Within PBE+U, CoLi₂O₈Ti₃ (No. 166) is found to have an average volume per atom of 11 Å³/atom. cubic SZn (+1.6% biaxial strain in the (001) plane) was studied in DFT (PBE), where its average volume per atom equals 21 Å³/atom. In experiments on unstrained SZn (F-43m), the volume is 19.78 Å³/atom (diffraction). BaO₆SrZr₂ (No. 123) (+0.75% biaxial strain in the (001) plane) was studied in PET-OMAD-S+D3(BJ) (machine-learned potential), where its average volume per atom equals 14 Å³/atom. AuLa (No. 63) (+1% biaxial strain in the (001) plane) was studied in DFT (PBEsol), where its average volume per atom equals 27 Å³/atom. rutile NbO₂ was studied in DFT (PBE), where its average volume per atom equals 12 Å³/atom. As measured, NbO2 (I41/a) has a volume of 11.68 Å³/atom (diffraction). Within DFT (LDA), L11 CuPt (No. 166) (+1% uniaxial strain along [0001]) is found to have an average volume per atom of 13 Å³/atom. Within DFT (r2SCAN), chalcopyrite ZnGeAs2 (I-42d) (+4.5% biaxial strain in the (001) plane) is found to have an average volume per atom of 24 Å³/atom. Experimentally, unstrained ZnGeAs2 (I-42d) has a volume of 22.40 Å³/atom (diffraction). Co₃Cu₃W₂ (No. 38) was studied in DFT (PBEsol), where its average volume per atom equals 12 Å³/atom. Li₂NbS₆Ta (No. 148) was studied in SevenNet-0 (machine-learned potential), where its average volume per atom equals 19 Å³/atom. Within DFT (r2SCAN), MoO₁₂W₃ (No. 8) (at 10 GPa) is found to have an average volume per atom of 13 Å³/atom. W3MoSe8 (P-6m2) (-0.5% biaxial strain in the (0001) plane) was studied in PBE+D3(BJ), where its average volume per atom equals 20 Å³/atom. Within DFT (PBEsol), CSiTi₂ (No. 166) (+1.6% biaxial strain in the (0001) plane) is found to have an average volume per atom of 13 Å³/atom.